{"compound": "wolframite-type ZnWO4", "system": "uniaxially strained by +2% along [001]", "method": "HSE06+BSE", "binding energy of the first direct exciton [eV]": 0.465, "photon energy of the first optically allowed exciton resonance [eV]": 3.996, "n at 589 nm including e–h interaction": 2.360, "experiment": "unstrained ZnWO4 (P2/c): refractive index = 2.19 (single crystal, at 633 nm)"}
{"compound": "Co8Pt", "space_group": "I4/mmm", "method": "r²SCAN", "magnetization M [μB/atom]": 1.7}
{"compound": "Zn6SSe2Te3", "space_group": "Aem2", "method": "Stillinger-Weber (force field)", "compression modulus [GPa]": 80}
{"compound": "Ta3B4", "space_group": "Immm", "system": "+0.75% uniaxial strain along [001]", "method": "PBEsol", "atomic volume [Å^3/atom]": 10, "experiment": "unstrained Ta3B4 (Immm): volume = 10.30 Å³/atom (diffraction)"}
{"compound": "In4Ga3P6Sb", "space_group": "R3m", "method": "r2SCAN+rVV10", "atomic volume [Å^3/atom]": 24}
{"compound": "Au2CoSn", "space_group": "P4/mmm", "method": "PBEsol", "magnetization M [μB/atom]": 0.4}
{"compound": "Ba4Pd4Li3AgZn4", "space_group": "R3m", "method": "PBEsol", "C33 [GPa]": 55.94, "C44 [GPa]": 11.56, "ν (Hill average)": 0.331, "longitudinal sound velocity v_l (polycrystalline) [km/s]": 3.263, "polycrystalline transverse sound velocity [km/s]": 1.641, "Debye temperature from elastic wave velocities [K]": 190.9}
{"compound": "Hg2Cd4S3Se3", "space_group": "P3m1", "method": "r²SCAN", "enthalpy of formation [eV atom⁻¹]": -0.6}
{"compound": "K2MgZrSe3S", "space_group": "P1", "method": "PBEsol", "atomic volume [Å^3/atom]": 25}
{"compound": "ZrCoGe", "space_group": "Pnma", "system": "(001) plane strained biaxially by -0.5%", "method": "MACE-MPA-0 (machine-learned potential)", "atomic volume [Å^3/atom]": 16}
{"compound": "PdPt5B2", "space_group": "Immm", "method": "PBEsol+DMFT", "calculated energy band gap [eV]": 0.0}
{"compound": "Be2Cd3SSe4", "space_group": "I-4m2", "method": "GW (G₀W₀@r2SCAN)", "calculated smallest valence-to-conduction band gap at the same k-point [eV]": 2.185}